{"formula": "rock-salt calcium monotelluride", "xc": "PBE0", "formation energy from the elements [eV atom⁻¹]": -1.87, "observed": "formation enthalpy = -63 kcal/mol"}
{"formula": "full-Heusler Ni2HfSn", "sg": "Fm-3m, no. 225", "xc": "optB88-vdW", "longitudinal sound velocity [km/s]": 4.39, "S-wave velocity VS [km/s]": 2.03, "TD [K]": 268, "observed": "Debye temperature = 280 K (Heusler)"}
{"formula": "YbAgGe", "sg": "P-62m, no. 189", "xc": "BLYP", "incompressibility [GPa]": 54}
{"formula": "ZnCo2O4 (zinc cobaltite)", "sg": "Fd-3m, no. 227", "xc": "MS2", "remark": "without LO-TO splitting", "highest Γ-point phonon frequency [cm-1]": 727, "observed": "ZnCo2O4 (Fd-3m): highest zone-centre phonon = 717.8 cm⁻¹ (film, resonance Raman)"}
{"formula": "Pb3BiV3O12", "sg": "Cc", "xc": "PBEsol", "volume [Å^3/atom]": 16.3}
{"formula": "CsSmCdSe3", "sg": "Cmcm, no. 63", "xc": "r2SCAN", "volume [Å^3/atom]": 33.0, "observed": "volume = 31.66 Å³/atom (153 K, diffraction)"}
{"formula": "BaAg2SnS4", "sg": "I222, no. 23", "xc": "revPBE+D3", "formation energy from the elements [eV atom⁻¹]": -0.80}
{"formula": "cubic double perovskite barium zinc tungstate", "xc": "SCAN", "formation energy from the elements [eV atom⁻¹]": -2.70}
{"formula": "cubic barium zirconium oxide", "xc": "PET-MAD (a learned potential that was trained on r2SCAN), at its own relaxed structure and not DFT's", "volume [Å^3/atom]": 14.8, "observed": "volume = 14.73 Å³/atom (diffraction)"}
{"formula": "perovskite lanthanum indium oxide", "xc": "SCAN", "unit-cell parameter a [angstrom]": 5.929, "unit cell dimension b [angstrom]": 8.239, "c-axis length [angstrom]": 5.724, "observed": "a = 5.941, b = 8.219, c = 5.725 Å (orthorhombic perovskite, single crystal, Pnma setting, on the paper's own axes)"}
{"formula": "L21 Ni2MnGa", "xc": "B3LYP", "volume [Å^3/atom]": 12.9}
{"formula": "perovskite KCoF3", "sg": "Pm-3m", "xc": "revPBE", "volume [Å^3/atom]": 14.6, "observed": "volume = 13.49 Å³/atom (diffraction)"}
{"formula": "PdSn2", "sg": "I41/acd, no. 142", "xc": "BEEF-vdW", "unit-cell parameter a [angstrom]": 6.655, "c-axis length [angstrom]": 25.119, "observed": "a = 6.492, c = 24.363 Å (tetragonal, powder XRD)"}
{"formula": "wulfenite (lead molybdenum oxide)", "sg": "I41/a, no. 88", "xc": "PBE0", "remark": "the highest of several in any direction", "longitudinal-optical (LO) phonon frequency at the Brillouin zone center [cm-1]": 923}
{"formula": "CaZn2P2", "sg": "P-3m1, no. 164", "xc": "r2SCAN", "formation energy from the elements [eV atom⁻¹]": -0.85}
{"formula": "Ba2NiWO6 (barium nickel tungstate)", "sg": "Fm-3m, no. 225", "xc": "optB86b-vdW", "unit-cell parameter a [angstrom]": 8.062, "observed": "a = 8.067 Å (powder XRD)"}